Computed values

| Formula | Space group | Case | Method | Result | measured |
|---|---|---|---|---|---|
| SnSi4Ge5 | R3m | -1% biaxial strain in the (0001) plane | DFT (PBEsol) | a-axis length 3.951 angstrom; length of lattice vector c 49.32 angstrom; ρ 4.440 g/cm³; mean nearest-neighbor separation 2.410 angstrom; d_min(Si–first shell) 2.375 angstrom; longest Si–X distance (X = first-shell neighbor) 2.412 angstrom | - |
| SnTiSe4 | P-3m1, #164 | - | DFT (LDA) | E_f -0.74 eV per atom | - |
| ordered Ge0.2Si0.8C | R3m, #160 | on the lattice of SnSi4C5 | DFT (PBE) | conduction-band effective mass 0.33 m_e | - |
| Ge2HfTiO6 | Fm-3m | on the lattice of Sn2HfTiO6 | DFT (PBE) | conduction-band effective mass 0.29 m_e | - |
| TiSiO4 | Cmmm, #65 | -0.8% biaxial strain in the (010) plane | DFT (PBE) | V/N 9.2 Å³ per atom | - |
| CsKAgLaCl6 | F-43m, #216 | - | r2SCAN+rVV10 | reciprocal of the direction-averaged inverse hole effective mass 0.908 m_e | - |
| Pb3Si | P-4m2, #115 | - | DFT (r2SCAN) | ρ 7.562 g/cm³; mean nearest-neighbor separation 2.799 angstrom; a-axis length 4.589 angstrom; length of lattice vector c 6.776 angstrom; Pb-site bond length averaged over the 4 nearest neighbours 2.894 angstrom | - |
| 24R-SiC | R3m, #160 | - | PET-OMAD-S (machine-learned potential) | V/N 10.3 Å³ per atom | volume = 10.37 Å³/atom (24-layer polytype, diffraction) |